First-principles data

[r²SCAN+rVV10 with HSE06 band edges] D019 Ti3Al(10-10)/orthorhombic BeSiN2(100) contact (remark: this method failed a lab check: a barrier's change between two metals on one substrate): barrier height Φ_Bn = 2.44 eV, barrier height Φ_Bp = 4.06 eV
[r²SCAN+rVV10] antiferroelectric PbZrO3(001)/defect chalcopyrite ZnAl2Te4(100) stack: work of separation = 0.265 J/m², shortest film–substrate distance = 2.83 Å, potential step due to the interface dipole = 0.0700 eV
[DFT-r2SCAN] La4CoSn (space group C2/m, #12): bulk modulus B_0 = 41 GPa
[r²SCAN+rVV10] NaCl-type PaN(111)/wurtzite-stannite Cu2ZnSiS4(010) stack (remark: this method failed a lab check: work of separation): work of separation = 2.46 J/m²
[HSE06 with spin–orbit coupling] In0.25Ga0.75Sb/In0.125Al0.875Sb on In0.25Al0.75Sb(001): conduction band offset E_c(In0.125Al0.875Sb) − E_c(In0.25Ga0.75Sb) = 0.767 eV, valence band offset E_v(In0.25Ga0.75Sb) − E_v(In0.125Al0.875Sb) = 0.396 eV, calculated energy gap of In0.25Ga0.75Sb = 0.244 eV, calculated energy gap of In0.125Al0.875Sb = 1.41 eV
[r²SCAN+rVV10] face-centered cubic Pt(111)/cubic Ir(111) stack: work of separation = 4.73 J/m², shortest film–substrate distance = 2.74 Å, contact potential difference Φ(Pt) − Φ(Ir) = 0.135 eV
[DFT-r2SCAN] θ-alumina: atomic volume = 9.4 Å3/atom; vs experimental value: volume 9.37 Å³/atom (diffraction)
[r²SCAN+rVV10 with HSE06 band edges] Pm-3m NiAl(110) on Pnma YScO3(001) (remark: this method failed a lab check: a barrier's change between two metals on one substrate): barrier height Φ_Bn = 3.03 eV, barrier height Φ_Bp = 3.28 eV